K2MoS4 (Pnma): theory against experiment

Volume
- calculated, r²SCAN: 28.39 Å³/atom
- calculated, r2SCAN+rVV10: 27.29 Å³/atom
- expt.: 27.52 Å³/atom (153 K, diffraction)